First-principles data

## ZrGa in Pnma
revTPSS results
average DOS within approximately ±0.2 eV of the Fermi level: 0.544 states/eV per atom

## monoclinic CoNiSi₂ in P2₁, monoclinic, -3.6% strain applied along the [100] axis
DFT (PBE) results
average DOS within approximately ±0.2 eV of the Fermi level: 0.386 states/eV per atom

## L12 Fe₃Pt in Pm3̄m, cubic
LAK results
average DOS within approximately ±0.2 eV of the Fermi level: 0.913 states/eV per atom
spin polarization around the Fermi energy: -77.76 %
largest local magnetic moment (spin contribution): 3.190 Bohr magnetons
experiment: ordered moment = 2.7 μB (ordered fcc, for Fe)

## hexagonal AsLi in P6₃/mmc, hexagonal
SCAN results
remark: doubtful
average DOS within approximately ±0.2 eV of the Fermi level: 0.341 states/eV per atom

## Cr₃Se₄, sheet, uniaxial ε = -1% along the shortest lattice translation
DFT (PBEsol) results
average DOS within approximately ±0.2 eV of the Fermi level: 0.459 states/eV per atom
spin polarization around the Fermi energy: 91.03 %
largest local magnetic moment (spin contribution): 3.280 Bohr magnetons
strain energy: 0.567 meV/atom
uniaxial membrane stress (negative in compression): -1.058 N/m

## tetragonal Al₃NiRu in I4mm, tetragonal
rSCAN results
average DOS within approximately ±0.2 eV of the Fermi level: 0.302 states/eV per atom

## tetragonal AlGaNa in P4/nmm, tetragonal
PBE+D3(BJ) results
remark: doubtful
average DOS within approximately ±0.2 eV of the Fermi level: 0.370 states/eV per atom

## trigonal Mn₂NiO₃ in P3̄m1, trigonal
DFT (PBE) results
average DOS within approximately ±0.2 eV of the Fermi level: 0.974 states/eV per atom
spin polarization around the Fermi energy: -25.64 %
largest local magnetic moment (spin contribution): 4.101 Bohr magnetons

## Ga4N3P in P3m1
PBE+D3(BJ) results
average DOS within approximately ±0.2 eV of the Fermi level: 0.054 states/eV per atom

## cubic SrTl in Pm3̄m, cubic, in the SrCd lattice
WC results
average DOS within approximately ±0.2 eV of the Fermi level: 0.595 states/eV per atom
mean Fermi velocity ⟨vF⟩: 7.554 10⁵ m/s

## monoclinic MoRh₅ in Cm, monoclinic
DFT-LDA results
average DOS within approximately ±0.2 eV of the Fermi level: 1.068 states/eV per atom

## trigonal SnTe₄Ti in P3̄m1, trigonal, at 3 GPa
DFT-LDA results
average DOS within approximately ±0.2 eV of the Fermi level: 0.554 states/eV per atom

## trigonal Al₂CMo₂N₃ in P3m1, trigonal
r2SCAN meta-GGA results
average DOS within approximately ±0.2 eV of the Fermi level: 0.313 states/eV per atom

## CoCu2Al2 in R3m
DFT (PBEsol) results
average DOS within approximately ±0.2 eV of the Fermi level: 0.678 states/eV per atom
spin polarization around the Fermi energy: -36.57 %
largest local magnetic moment (spin contribution): 0.911 Bohr magnetons

## Co in Fm-3m, +1.5% uniaxial strain along [111]
DFT (PBE) results
average DOS within approximately ±0.2 eV of the Fermi level: 1.179 states/eV per atom
mean Fermi velocity ⟨vF⟩: 3.708 10⁵ m/s
spin polarization around the Fermi energy: -74.03 %
largest local magnetic moment (spin contribution): 1.742 Bohr magnetons
strain energy: 2.815 meV/atom
uniaxial tensile stress (negative in compression): 5.348 GPa
experiment: Co (cubic close-packed (fcc), nanocrystalline, Fm-3m): ordered moment = 1.8 μB (film, 21.6 nm, for Co, 300 K, SQUID magnetometry)

## orthorhombic NbW₅ in Cmmm, orthorhombic, at 3 GPa
rVV10 results
average DOS within approximately ±0.2 eV of the Fermi level: 0.408 states/eV per atom